First-principles data

| compound | symmetry | system | functional | remark | result | measured |
|---|---|---|---|---|---|---|
| trigonal Li₃LaPBi | P3m1 | - | DFT-PBE | - | softest optical mode frequency at q = 0 (negative if unstable) 75.57 1/cm | - |
| ε-FeSi | P213 | - | SevenNet-0 (machine-learned potential) | - | average volume per atom 11.0 Å^3/atom | - |
| tetragonal NbYO₄ | I-4m2 | - | DFT-r2SCAN | - | calculated density 4.621 g/cm^3; mean nearest-neighbor separation 2.013 Å; cell parameter a 4.002 Å; cell parameter along the c axis 11.03 Å; avg. NN distance at the Y site (6 neighbors) 2.261 Å | NbYO4 (C2/c): density 5.52 g/cm³ |
| trigonal Ge₂S₃Se | P3m1 | - | rSCAN | - | calculated electronic band gap 0.00 eV | - |
| hexagonal NbLiO₂ | P6₃/mmc | under uniaxial strain of -3.6% in the [0001] direction | DFT-PBE | - | average volume per atom 9.6 Å^3/atom | unstrained NbLiO2 (P63/mmc): volume 9.66 Å³/atom (diffraction) |
| monoclinic CrCaCl₅ | C2/c | spins antiparallel between neighbouring (001) planes | DFT-PBEsol | - | calculated density 2.678 g/cm^3; mean nearest-neighbor separation 2.366 Å | - |
| gaspéite (NiCO₃) | - | strained +4.5% in shear between [11-20] and [1-100] | mBJ | - | net magnetization 0.00 Bohr magnetons per atom | - |
| orthorhombic V₂HgPt₂O₈ | Fddd | - | PBE+U | - | E_form -1.52 eV atom⁻¹ | - |
| tetragonal Fe₂BaPAs | I4mm | - | DFT-PBEsol | - | average volume per atom 18.2 Å^3/atom | - |
| Ag2TaNbO6 | R3 | -1% biaxial strain in the (0001) plane | rev-vdW-DF2 | - | average volume per atom 12.1 Å^3/atom | - |
| La7Pd3 | P63mc | - | DFT-PBE | - | E_form -0.51 eV atom⁻¹ | - |
| tetragonal Sn₂SSe | P4/mmm | using the Ge₂SSe cell parameters | DFT-PBE | - | calculated electronic band gap 0.00 eV | - |
| monoclinic TiNb₂HfC₄ | C2/m | under biaxial strain of -1.5% in the (100) plane | MACE-MPA-0 (machine-learned potential) | - | energy relative to the unstrained structure 9.184 meV atom⁻¹; average in-plane stress (σxx + σyy)/2 (tensile > 0) -8.800 GPa | - |
| trigonal Zn₂Cd₂S₃Se | P3m1 | under uniaxial strain of +0.5% in the [0001] direction | PBE+D4 | - | calculated smallest direct gap 1.138 eV | - |
| monoclinic Cd₄SSeTe₂ | Pm | under biaxial strain of -1.5% in the (001) plane | PET-OMat-S (machine-learned potential) | - | average volume per atom 31.6 Å^3/atom | - |
| orthorhombic WV₂CN₂ | Amm2 | under biaxial strain of +3% in the (001) plane | DFT-PBEsol | - | average volume per atom 9.5 Å^3/atom | - |
| InP | - | under uniaxial strain of -0.5% in the [110] direction | DFT-PBEsol | without LO-TO splitting | top zone-centre optical mode 297 1/cm | InP (F-43m): highest zone-centre phonon 304 cm⁻¹ (at room temperature, by Raman scattering, on a single crystal) |
| rhombohedral Ga₄InAs₅ | R3m | - | DFT-r2SCAN | doubtful: it includes the strain energy of another functional's geometry | E_form -0.42 eV atom⁻¹ | - |
| trigonal SiGe | P3m1 | under biaxial strain of +3.6% in the (0001) plane | DFT-PBEsol | - | average volume per atom 22.7 Å^3/atom | - |
| CuAu-ordered AlGaN2 | P-4m2 | -2% biaxial strain in the (001) plane | r2SCAN+D3(BJ) | - | calculated smallest direct gap 3.524 eV | - |
| GeSi9 | Imm2 | +2.25% shear strain between [100] and [001] | DFT-PBEsol | doubtful: the gap is so narrow that the bands may be inverted | directional harmonic mean hole mass ⟨1/mh*⟩⁻¹ 0.213 m_0 | - |
| Li2CdSiS4 | I-4 | -1% uniaxial strain along [001] | DFT-r2SCAN | - | average volume per atom 20.9 Å^3/atom | - |
| orthorhombic AsNbO₄ | Cmmm | - | DFT-PBEsol | - | electron effective mass m* 0.22 m_0 | - |
| hexagonal ZrN | P6₃/mmc | under uniaxial strain of -0.5% in the [0001] direction | DFT-PBEsol | - | cell parameter a 3.173 Å; cell parameter along the c axis 5.620 Å; calculated density 7.133 g/cm^3; mean nearest-neighbor separation 2.309 Å; shortest N nearest-neighbour distance 2.309 Å; maximum distance from N to its first-shell neighbors 2.309 Å | unstrained ZrN (fcc, Fm-3m): density 7.32 g/cm³ |
| hexagonal Sr₂NaAsCl₂ | P-6m2 | - | DFT-PBE | - | average volume per atom 30.4 Å^3/atom | - |
| Fe2Co2N | P4/mmm | -3.6% biaxial strain in the (001) plane | DFT-PBE | - | DOS within ~0.2 eV of EF 0.997 states/eV per atom; spin polarization near the Fermi level -35.48 %; largest local spin magnetic moment μ_spin 2.083 Bohr magnetons; average in-plane stress (σxx + σyy)/2 (tensile > 0) -16.57 GPa | - |
| rhombohedral Cu₃ScSe₃ | R-3 | under biaxial strain of +3% in the (0001) plane | DFT-r2SCAN | doubtful: the result may have an error that comes from the set-up or the analysis | directional harmonic mean hole mass ⟨1/mh*⟩⁻¹ 0.601 m_0 | - |
| NbHfS₄ | - | 2D sheet | DFT (LDA) | - | DOS within ~0.2 eV of EF 0.367 states/eV per atom | - |
| SnSe | - | 2D sheet, biaxial strain ε∥ = +4.5% | DFT-PBEsol | - | EA 3.70 eV | - |
| rhombohedral Ge₂SeTe | R-3m | - | PET-MAD-S 1.6 (machine-learned potential) | - | average volume per atom 24.5 Å^3/atom | - |
| TiSn2S3Se3 | P3m1 | +2.4% biaxial strain in the (0001) plane | PBE+D3(BJ) | - | cell parameter a 3.745 Å; cell parameter along the c axis 17.17 Å; calculated density 4.923 g/cm^3; mean nearest-neighbor separation 2.599 Å; shortest S nearest-neighbour distance 2.464 Å; maximum distance from S to its first-shell neighbors 2.610 Å | - |
| TiTa2Al9 | Fmmm | +0.5% biaxial strain in the (001) plane | DFT-PBEsol | - | average volume per atom 15.7 Å^3/atom | - |